First-principles data

Crystal, Space group, Case, expt., Method, Remark, Result
potassium bromoplatinite (K2PtBr4), No. 123, +1.6% isotropic strain within the (001) plane, "unstrained K2PtBr4 (P4/mmm): a = 7.35, c = 4.326 Å (cell quoted from ICSD 6063)", DFT-PBE, -, a 7.619 angstrom; cell length c 4.443 angstrom; ρ 3.817 g/cm³; average nearest-neighbor distance ⟨dNN⟩ 2.763 angstrom; shortest bond length from Br to its first coordination sphere 2.468 angstrom; first-shell Br bond distance (max.) 2.468 angstrom
InGaPAs, No. 160, -, -, DFT-PBE, -, a 4.142 angstrom; cell length c 20.29 angstrom; ρ 4.800 g/cm³; average nearest-neighbor distance ⟨dNN⟩ 2.462 angstrom
In2GaAs3, I-4m2, -3% biaxial strain in the (001) plane, -, DFT-PBEsol, -, a 4.078 angstrom; cell length c 18.43 angstrom; ρ 5.680 g/cm³; average nearest-neighbor distance ⟨dNN⟩ 2.529 angstrom; shortest bond length from As to its first coordination sphere 2.463 angstrom; first-shell As bond distance (max.) 2.604 angstrom
spinel CuTi2S4, No. 227, 1.5 GPa, "CuTi2S4 (spinel, Fd-3m) at ambient pressure: a = 9.994 Å", DFT-PBEsol, -, a 9.838 angstrom; ρ 4.011 g/cm³; average nearest-neighbor distance ⟨dNN⟩ 2.263 angstrom; mean Ti-site bond distance (CN = 6) 2.420 angstrom
Mo2V2S5Se3, No. 156, +1.6% uniaxial strain parallel to [1-100], -, PBE+D3(BJ), -, a 3.229 angstrom; cell length c 24.19 angstrom; ρ 5.305 g/cm³; average nearest-neighbor distance ⟨dNN⟩ 2.402 angstrom; shortest bond length from Mo to its first coordination sphere 2.397 angstrom; first-shell Mo bond distance (max.) 2.534 angstrom
MnNiAsBr, No. 156, 4 GPa, -, DFT-PBEsol, -, a 3.492 angstrom; cell length c 6.066 angstrom; ρ 6.958 g/cm³; average nearest-neighbor distance ⟨dNN⟩ 2.439 angstrom
RbCaInP2, No. 115, -2.4% isotropic strain within the (001) plane, -, DFT-PBEsol, -, a 4.510 angstrom; cell length c 7.896 angstrom; ρ 3.126 g/cm³; average nearest-neighbor distance ⟨dNN⟩ 2.830 angstrom; shortest bond length from P to its first coordination sphere 2.704 angstrom; first-shell P bond distance (max.) 2.704 angstrom
CoAuAs2S2, No. 4, -3% isotropic strain within the (010) plane, -, DFT-PBE, -, a 5.701 angstrom; unit-cell edge length b 6.084 angstrom; cell length c 5.785 angstrom; ρ 7.778 g/cm³; average nearest-neighbor distance ⟨dNN⟩ 2.314 angstrom; shortest bond length from As to its first coordination sphere 2.287 angstrom
Ni2Ge, P63/mmc, +1% biaxial strain in the (0001) plane, "unstrained Ni2Ge (NiAs type, P63/mmc): a = 3.95, c = 5.04 Å (composition may deviate from nominal)", DFT-PBE, -, a 4.068 angstrom; cell length c 5.058 angstrom; ρ 8.705 g/cm³; average nearest-neighbor distance ⟨dNN⟩ 2.409 angstrom; shortest bond length from Ni to its first coordination sphere 2.349 angstrom; first-shell Ni bond distance (max.) 2.668 angstrom
Al4P3As, No. 8, -, -, DFT-r2SCAN, -, a 12.95 angstrom; unit-cell edge length b 3.905 angstrom; cell length c 6.763 angstrom; ρ 2.720 g/cm³; average nearest-neighbor distance ⟨dNN⟩ 2.377 angstrom; β (conventional cell) 100.0 deg
CoAgGe2, No. 31, -, -, DFT-PBEsol, -, a 3.372 angstrom; unit-cell edge length b 5.802 angstrom; cell length c 6.201 angstrom; ρ 8.541 g/cm³; average nearest-neighbor distance ⟨dNN⟩ 2.409 angstrom; shortest bond length from Ag to its first coordination sphere 2.454 angstrom
CdZn5SeTe5, No. 156, +0.8% isotropic strain within the (11-20) plane, -, DFT-PBEsol, -, a 4.292 angstrom; cell length c 21.37 angstrom; ρ 5.673 g/cm³; average nearest-neighbor distance ⟨dNN⟩ 2.606 angstrom; shortest bond length from Cd to its first coordination sphere 2.751 angstrom; first-shell Cd bond distance (max.) 2.797 angstrom
chromous bromide (CrBr2), No. 12, 3 GPa, "CrBr2 (C2/m): a = 7.114, b = 3.649, c = 6.217 Å (on the paper's own axes); CrBr2 (monoclinic, C2/m) at ambient pressure: density 4.356 g/cm³ (directly observed density)", rVV10, not the ground state, a 6.926 angstrom; unit-cell edge length b 3.624 angstrom; cell length c 5.848 angstrom; ρ 4.807 g/cm³; average nearest-neighbor distance ⟨dNN⟩ 2.539 angstrom; shortest bond length from Br to its first coordination sphere 2.539 angstrom
Te11Se, No. 5, -2% isotropic strain within the (001) plane, -, DFT-PBEsol, -, a 14.73 angstrom; unit-cell edge length b 8.756 angstrom; cell length c 5.786 angstrom; ρ 6.603 g/cm³; average nearest-neighbor distance ⟨dNN⟩ 2.840 angstrom; shortest bond length from Te to its first coordination sphere 2.697 angstrom
RuRhAl2, No. 123, -, -, DFT-PBEsol, -, a 4.197 angstrom; cell length c 2.978 angstrom; ρ 8.164 g/cm³; average nearest-neighbor distance ⟨dNN⟩ 2.573 angstrom
TiCr3Al2C2, No. 156, -, -, DFT-PBEsol, -, a 2.866 angstrom; cell length c 12.82 angstrom; ρ 5.131 g/cm³; average nearest-neighbor distance ⟨dNN⟩ 2.136 angstrom; shortest bond length from Al to its first coordination sphere 2.634 angstrom; first-shell Al bond distance (max.) 2.866 angstrom
In6GaSb7, R3m, +1.6% biaxial strain in the (0001) plane, -, DFT-PBE, -, a 4.726 angstrom; cell length c 79.07 angstrom; ρ 5.246 g/cm³; average nearest-neighbor distance ⟨dNN⟩ 2.847 angstrom; shortest bond length from Ga to its first coordination sphere 2.705 angstrom; first-shell Ga bond distance (max.) 2.833 angstrom
Sn3S4Se2, No. 8, -2.25% isotropic strain within the (001) plane, -, PBE+D3(BJ), -, a 18.90 angstrom; unit-cell edge length b 3.643 angstrom; cell length c 6.002 angstrom; ρ 5.162 g/cm³; average nearest-neighbor distance ⟨dNN⟩ 2.593 angstrom; shortest bond length from Se to its first coordination sphere 2.667 angstrom
magnesium selenide (MgSe), No. 186, -, "MgSe (rock salt, Fm-3m): density 4.21 g/cm³", DFT-PBE, -, a 4.242 angstrom; cell length c 34.53 angstrom; ρ 3.187 g/cm³; average nearest-neighbor distance ⟨dNN⟩ 2.594 angstrom; closest interatomic contact involving magnesium 2.591 angstrom
cubic LaAlO3, Pm-3m, +1% biaxial strain in the (111) plane, "unstrained LaAlO3 (perovskite, Pm-3m): a = 3.78 Å; unstrained LaAlO3 (perovskite, R-3c): density 6.532 g/cm³ (from unit-cell volume)", DFT-PBE, -, a 3.839 angstrom; ρ 6.278 g/cm³; average nearest-neighbor distance ⟨dNN⟩ 2.076 angstrom; shortest bond length from La to its first coordination sphere 2.701 angstrom; first-shell La bond distance (max.) 2.728 angstrom; out-of-plane strain ε⊥ for the (111) orientation -0.468 %
Ge3C, No. 115, -, -, DFT-PBE, -, a 3.644 angstrom; cell length c 5.296 angstrom; ρ 5.429 g/cm³; average nearest-neighbor distance ⟨dNN⟩ 2.191 angstrom; shortest bond length from C to its first coordination sphere 2.123 angstrom; first-shell C bond distance (max.) 2.123 angstrom
SC16 GaAs, Pa-3, -, "GaAs (cubic, F-43m): density 5.31 g/cm³ (298 K)", DFT (LDA), -, a 6.889 angstrom; ρ 5.876 g/cm³; average nearest-neighbor distance ⟨dNN⟩ 2.417 angstrom; shortest bond length from As to its first coordination sphere 2.417 angstrom; first-shell As bond distance (max.) 2.483 angstrom
TaMo3S8, No. 44, +1.5% isotropic strain within the (010) plane, -, r2SCAN+D3(BJ), -, a 3.262 angstrom; unit-cell edge length b 24.28 angstrom; cell length c 5.653 angstrom; ρ 5.380 g/cm³; average nearest-neighbor distance ⟨dNN⟩ 2.422 angstrom; shortest bond length from Mo to its first coordination sphere 2.419 angstrom
LiPdMnF6, No. 102, -, -, PBE+U, -, a 4.762 angstrom; cell length c 9.943 angstrom
Al3Ga3N4P2, No. 38, -, -, PBE+D3(BJ), -, a 4.210 angstrom; unit-cell edge length b 3.427 angstrom; cell length c 23.25 angstrom; ρ 4.039 g/cm³; average nearest-neighbor distance ⟨dNN⟩ 2.011 angstrom
lead diphosphate (Pb2P2O7), No. 14, -, Pb2P2O7 (P-1): density 6.52 g/cm³, DFT-PBEsol, -, a 5.119 angstrom; unit-cell edge length b 10.16 angstrom; cell length c 7.139 angstrom; ρ 5.717 g/cm³; average nearest-neighbor distance ⟨dNN⟩ 1.661 angstrom; β (conventional cell) 113.1 deg
GaAlBi2, P3m1, -0.8% uniaxial strain along [0001], -, DFT-PBEsol, -, a 4.480 angstrom; cell length c 7.298 angstrom; ρ 6.738 g/cm³; average nearest-neighbor distance ⟨dNN⟩ 2.738 angstrom; shortest bond length from Bi to its first coordination sphere 2.736 angstrom; first-shell Bi bond distance (max.) 2.754 angstrom
Cr4PdC2P, No. 140, -, -, DFT-PBE, -, a 5.413 angstrom; cell length c 11.30 angstrom
Y2LuScO6, No. 156, "P3m1 site ordering, fraction of unlike pairs = 20%", -, DFT-PBE, -, a 3.584 angstrom; cell length c 11.58 angstrom; ρ 6.366 g/cm³; average nearest-neighbor distance ⟨dNN⟩ 2.219 angstrom
Fe3Co3Ga2C, No. 99, 3 GPa, -, DFT-PBE, -, a 3.731 angstrom; cell length c 7.108 angstrom; ρ 8.319 g/cm³; average nearest-neighbor distance ⟨dNN⟩ 2.166 angstrom; shortest bond length from Ga to its first coordination sphere 2.556 angstrom; first-shell Ga bond distance (max.) 2.643 angstrom
Mo2IrCo, No. 156, -, -, DFT-PBEsol, -, a 2.710 angstrom; cell length c 8.724 angstrom; ρ 13.26 g/cm³; average nearest-neighbor distance ⟨dNN⟩ 2.590 angstrom; shortest bond length from Ir to its first coordination sphere 2.605 angstrom; first-shell Ir bond distance (max.) 2.710 angstrom
TmVNi3B, No. 191, -, -, DFT-PBE, -, a 5.003 angstrom; cell length c 7.034 angstrom